First-principles data

When bulk MnGe (P213) is measured, the band gap is 0 eV (a metal, no gap). We ran DFT (LDA) on the (001) facet of manganese monogermanide (No. 198) (4.7 Å thick) and found that its calculated VBM–CBM gap is 0.0 eV.

We ran DFT (LDA) on PdIr3Si8 (Cmmm) and found that its calculated VBM–CBM gap is 0.0 eV.

When the (110) surface of B2 IrAl (Pm-3m) (4.2 Å film) is calculated with DFT (r2SCAN), the calculated VBM–CBM gap is 0.0 eV.

Experimentally, bulk Ni (Fm-3m) has a band gap of 0 eV (a metal, no gap). We ran DFT (LDA) on the (311) facet of nickel (No. 225) (8.3 Å thick) and found that its calculated VBM–CBM gap is 0.0 eV.

When a sheet of BaF4I4Sr3 is calculated with PBE0@PBE, the calculated VBM–CBM gap is 6.3 eV.

We ran HSEsol on the (11-20) facet of Al4AsP2Sb (No. 160) (10.0 Å thick) and found that its calculated VBM–CBM gap is 0.9 eV.

We ran DFT (PBE) on a sheet of Mo3Se6Te2W and found that its calculated VBM–CBM gap is 1.3 eV.

When a sheet of In2TeSe (R3m) (2 layers) is calculated with HSE06@PBE, the calculated VBM–CBM gap is 1.3 eV.

Experimentally, bulk NaBr (Fm-3m) has a band gap of 7.7 eV (single crystal). We ran hybrid DFT (HSE06) on the (110) facet of rock-salt sodium bromide (6.3 Å thick) and found that its calculated VBM–CBM gap is 4.6 eV.

We ran HSE06@PBE on a (010) film of hafnium tin oxide (HfSnO4) (~7 Å thick ({100} of the parent tetragonal lattice), outermost O replaced by Se) and found that its calculated VBM–CBM gap is 1.4 eV.

We ran rev-vdW-DF2 on a sheet of lead tin selenide (PbSnSe3) (No. 156) (3-layer slab) and found that its calculated VBM–CBM gap is 0.0 eV.

We ran HSE06@PBE on Sr3GaN3 (P63/m) and found that its calculated VBM–CBM gap is 1.5 eV.

When the (100) surface of HfTiGeSi3 (C2) (8.6 Å film) is calculated with DFT (r2SCAN), the calculated VBM–CBM gap is 0.0 eV.

We ran r2SCAN+D3(BJ) on a sheet of In4S2SeTe (No. 8) (1-layer slab) and found that its calculated VBM–CBM gap is 1.8 eV.

We ran DFT (PBE) on Ga6PNAs3Sb (Cm) and found that its calculated VBM–CBM gap is 0.0 eV.

In the lab, bulk Al4O8Si (mullite, Pbam) shows a band gap of 7.7 eV (single crystal, electron energy loss). We ran DFT (LDA) on the (001) facet of Al4O8Si (No. 12) (14.8 Å thick) and found that its calculated VBM–CBM gap is 2.4 eV.